Computed values

DFT (LDA) predicts that Ti2LaKO6 (space group Amm2) has a hole mass (harmonic mean over directions) of 1.277 m_e.
MACE-MPA-0 (machine-learned potential) gives AlLaSc2O6 (space group R3) a bulk modulus of 148 GPa.
DFT (r2SCAN) gives Zr2BaSrO6 (space group P4/mmm) a density of 5.739 g/cm³, a mean distance to the nearest neighbour of 2.252 Å, a lattice constant a of 4.176 Å, a lattice constant c of 8.351 Å and a mean distance from the Ba site to its 12 nearest neighbours of 2.979 Å.
DFT-PBEsol gives PtRuMn2P2 (space group Pmn21) a lattice constant a of 3.631 Å, a lattice constant b of 6.098 Å, a lattice constant c of 7.083 Å, a density of 9.909 g/cm³ and a mean distance to the nearest neighbour of 2.321 Å.
Experiment gives unstrained BaTiO3 (tetragonal, P4mm) a smallest direct gap of 3.05 eV (single crystal, 298 K, from k^2 extrapolation, optical absorption edge). GW (G0W0 from LDA) gives tetragonal perovskite barium titanate (+1.5% equibiaxial strain in (100)) a computed smallest direct gap of 3.906 eV.
DFT-PBEsol predicts that SnGeO4 (space group Cmmm) (sheared by +1.5% between the [100] and [001] axes) has an energy relative to the unstrained cell of 1.108 meV/atom and a shear stress of 2.192 GPa.
PBE+D3(BJ) gives Ge2S3Se (space group P3m1) a formation energy of -0.31 eV/atom.
HSE06@PBE gives a two-dimensional structure of Ge2SSe a computed band gap of 2.01 eV.
HSE06@PBE predicts that Al2In4P3As3 (space group Pmm2) (under biaxial strain of -3% in the (001) plane, other dimensions fixed) has a computed band gap of 1.70 eV.
HSE06@PBE gives a two-dimensional structure of WSeTe (remark: doubtful) an electron affinity of 3.53 eV.
PET-OMat-S (machine-learned potential) predicts that TiVC2 (space group P4/mmm) has a shear modulus (Hill average) of 194.0 GPa, a Young's modulus (Hill average) of 472.7 GPa, an elastic constant C11 of 528.0 GPa, an elastic constant C12 of 175.7 GPa, an elastic constant C13 of 130.9 GPa and an elastic constant C33 of 587.6 GPa.
DFT-PBEsol predicts that Zr2Hf3N5 (space group I4/mmm) has a formation energy of -1.97 eV/atom.
PBE+D3 predicts that SrPbF2I2 (space group R-3m) has a computed band gap of 2.55 eV.
PBE+D3(BJ) predicts that Sn2S3Se (space group P3m1) (-3.6% equibiaxial strain in (0001)) (remark: doubtful: the gap is so narrow that the bands may be inverted) has a hole mass (harmonic mean over directions) of 0.438 m_e.
Measurements on CrSi2 (P6422) find a bulk modulus of 172 GPa (single crystal). MACE-MPA-0 (machine-learned potential) gives hexagonal chromium disilicide a bulk modulus of 206 GPa.
optB88-vdW predicts that NbTaLiKO6 (space group C2) has a formation energy of -2.89 eV/atom.